Benchmark for BiAlCl6 (P21/c)

Volume: expt.: 29.79 Å³/atom (diffraction) | calculated: r2SCAN+rVV10 28.4 Å³/atom